Computed values

| compound | space group | system | theory | remark | top optical phonon [cm-1] | experiment |
|---|---|---|---|---|---|---|
| V4Si3Ge | R3 | - | r2SCAN | without LO-TO splitting | 461 | - |
| K2BaMo2O8 | R-3m | +2% uniaxial strain along [1-100], other dimensions held | r2SCAN | without LO-TO splitting | 917 | - |
| Tl3SeCl | C2/m | on the lattice of Tl3SCl | rVV10 | without LO-TO splitting | 156 | - |
| tungsten aluminum oxide (WAlO4) | Cmmm, No. 65 | uniaxial ε_[001] = -4.5%, ε_⊥ = 0 | PBEsol | without LO-TO splitting | 910 | - |
| AgNCO | P21/m, No. 11 | - | LDA | doubtful: it relaxed to a cell whose proportions differ from the given one's by over 8%; without LO-TO splitting | 2255 | highest zone-centre phonon 2152 cm⁻¹ (powder, FT-IR absorption) |
| In2Ga2N3Sb | R3m | at 4 GPa | PET-OMat-S (machine-learned potential) | without LO-TO splitting | 598 | - |
| W-Mo-Ru compound W3MoRu2 | Cmmm, No. 65 | - | PBEsol | without LO-TO splitting | 250 | - |
| Y2MnV3Al4C2 | Fmmm, No. 69 | - | r2SCAN | not the ground state; without LO-TO splitting | 665 | - |
| La6Cu3Ni | Amm2 | +1% uniaxial strain along [010], other dimensions held | PET-OMAD-S (machine-learned potential) | without LO-TO splitting | 129 | - |
| hexagonal Al4SiC4 | - | - | HSE06 | without LO-TO splitting | 928 | - |
| FePdPt2 | P4/mmm | +1.5% uniaxial strain along [110], other dimensions held | PET-OMat-S (machine-learned potential) | without LO-TO splitting | 199 | - |
| Ga3InN4 | R3m | - | PBEsol | without LO-TO splitting | 709 | - |